DFT results

Within r2SCAN+rVV10, monoclinic FePdTe$_4$ (P2/m) is found to have a shear modulus of 21.8 GPa, a Young's modulus of 57.0 GPa, a Poisson ratio of 0.31, a density of 7.58 g/cm³, a hydrostatic bulk modulus of 46.5 GPa and a universal anisotropy index of 1.6.
tetragonal MoNi$_4$ (I4/m) was studied in r2SCAN, where its colour CIELAB (L*) equals 86, its colour CIELAB (a*) equals -1, its colour CIELAB (b*) equals 0.00 and its colour CIELAB (C*) equals 1.
Within r2SCAN, Cu3(P2O7)2 (P-1) is found to have a bulk modulus of 40 GPa.
monoclinic Hf$_2$V$_4$Al$_3$C$_3$ (C2/c) was studied in r2SCAN, where its mean Bader basin volume (Hf) equals 14.0 Å³, its mean Bader basin volume (V) equals 10.2 Å³, its mean Bader basin volume (Al) equals 17.7 Å³ and its mean Bader basin volume (C) equals 11.4 Å³.
Tl2CeNpO6 (Fm-3m) was studied in HSE06, where its calculated band gap equals 2.53 eV.
Within r2SCAN, tetragonal MgGa$_2$Ge (P4/mmm) is found to have an electrons per atom (filled shells, Ga 4s) of 1.3, a band centre from the Fermi level (filled shells, Ga 4s) of -5.66 eV, an electrons per atom (filled shells, Ga 4p) of 2.1, a band centre from the Fermi level (filled shells, Ga 4p) of -4.25 eV, an electrons per atom (filled shells, Ge 4s) of 1.6 and a band centre from the Fermi level (filled shells, Ge 4s) of -7.83 eV.
triclinic Co$_2$Fe$_3$Sn(PO$_4$)$_6$ (P1) was studied in r2SCAN+U, where its field gradient Vzz (Sn) equals 1.57 ×10²¹ V/m² and its field gradient's asymmetry (Sn) equals 0.67.
tetragonal CrPt$_9$Sn$_2$ (P4/mmm) was studied in r2SCAN, where its states at Fermi level with spin-orbit coupling equals 0.84 per eV per atom.
In the lab, FeSn (P6/mmm) shows a band gap of 0 eV (metallic, no gap). orthorhombic FeSn (Pmma) was studied in HSE06, where its calculated band gap equals 0.00 eV.
hexagonal Ba$_3$CaGa$_3$ (P6$_3$/mmc) was studied in r2SCAN, where its formation energy equals -0.41 eV/atom.
C12H8BrClN2O4 (P-1) was studied in r2SCAN+rVV10, where its quadrupole coupling size (Cl) equals 72.9 MHz and its highest NQR line (Cl) equals 36.7 MHz.
orthorhombic Nb$_{11}$Mo (Cmmm) was studied in r2SCAN, where its shear modulus equals 20.5 GPa, its Young's modulus equals 59.2 GPa, its Poisson ratio equals 0.45, its density equals 8.70 g/cm³, its hydrostatic bulk modulus equals 181 GPa and its universal anisotropy index equals 6.9.
Within r2SCAN+U, Cs7Co4F15 (P21/c) is found to have a formation energy of -2.73 eV/atom.
rhombohedral Na$_3$NpCl$_6$ (R$\bar{3}$) was studied in r2SCAN+U, where its calculated band gap equals 2.85 eV.
Within r2SCAN+U, monoclinic KFePdO$_4$ (P2/m) is found to have a mean spins with what they induce (Fe) of 5 μB.
monoclinic La$_6$Ni$_2$Ir (P2$_1$/c) was studied in r2SCAN, where its formation energy equals -0.32 eV/atom.
Within r2SCAN+rVV10, triclinic C$_{11}$H$_9$F$_2$N$_5$OS (P$\bar{1}$) is found to have a mean electron effective mass of 7.00 m_e.
Within r2SCAN, rhombohedral CaTaN$_2$ (R$\bar{3}$m) is found to have a nearest neighbours (Ta–N) of 2.17 Å and a nearest neighbours (Ca–N) of 2.42 Å.
ZrAs8O18 (C2/c) was studied in r2SCAN shifted to the HSE06 gap, where its onset of direct absorption at 1 per μm equals 5.19 eV, its calculated onset above band gap equals 0.27 eV, its onset of direct absorption at 10 per μm equals 5.64 eV, its direct absorption at 589 nm equals 0.00 per μm and its efficiency of an ideal solar cell 0.5 μm thick by direct absorption equals 0.0 %.
Within r2SCAN, tetragonal Hf$_3$Pd$_4$Bi$_4$ (I$\bar{4}$2m) is found to have a formation energy of -0.51 eV/atom.
Within r2SCAN, cubic AuHf$_4$S$_8$ (F$\bar{4}$3m) is found to have an interband ε2 (0.5 eV) of 0.91, an interband ε2 (0.75 eV) of 0.38, an interband ε2 (1 eV) of 0.66, an interband ε2 (1.25 eV) of 0.86, an interband ε2 (1.5 eV) of 1.1 and an interband ε2 (2 eV) of 1.5.
tetragonal Sm$_2$Pt$_6$P$_3$ (I4$_1$/amd) was studied in r2SCAN, where its unscreened plasma energy of free electrons equals 3.50 eV, its least unscreened plasma energy over polarisations equals 1.08 eV, its lowest plasmon equals 14.66 eV, its sunlight absorbed by an opaque piece equals 47 %, its daylight through a 10 nm film equals 29 % and its width of hyperbolic range equals 0.00 eV.
Within r2SCAN, tetragonal Sr$_4$CaFe$_2$O$_6$S$_2$ (P$\bar{4}$m2) is found to have an electrons per atom (filled shells, Fe 3d) of 5.9, a band centre from the valence band top (filled shells, Fe 3d) of -3.92 eV, an electrons per atom (filled shells, O 2p) of 5.3, a band centre from the valence band top (filled shells, O 2p) of -2.78 eV, an electrons per atom (filled shells, S 3p) of 5.4 and a band centre from the valence band top (filled shells, S 3p) of -1.64 eV.
tetragonal TaVIr$_2$ (P4/mmm) was studied in r2SCAN, where its nearest neighbours (V–Ir) equals 2.62 Å and its nearest neighbours (Ta–Ta) equals 2.83 Å.